According to GGA-PBEsol, tetragonal La$_{3}$Ni$_{2}$S$_{6}$ [I4/mmm, No. 139] (-1.2% (001) biaxial strain) has a calculated bandgap of 0.00 eV.
According to HSE, rhombohedral ZnSnCl$_{6}$ [R-3, No. 148] (+3% (0001) biaxial strain) has a calculated bandgap of 3.07 eV.
According to CAM-B3LYP, BaBiPO6 [P312] has a calculated bandgap of 5.86 eV.
At the HSE level, orthorhombic U$_{3}$O$_{8}$ (uranous-uranic oxide) [Cmmm, No. 65] (+0.75% (010) biaxial strain) (remark: doubtful) shows a calculated bandgap of 2.68 eV. Measurements on U3O8 (Amm2) find a band gap of 1.89 eV (film, UV-vis spectroscopy).
At the HSE level, Hf2MoIn [P4/mmm] shows a calculated bandgap of 0.00 eV.
According to sX-LDA, rhombohedral Na$_{2}$TaBiS$_{6}$ [R-3, No. 148] has a calculated bandgap of 0.00 eV.
At the N12 level, orthorhombic V$_{5}$Pb [Cmmm, No. 65] shows a calculated bandgap of 0.00 eV.
At the HSE06+D3 level, SiH8 [I-4m2] shows a calculated bandgap of 8.63 eV.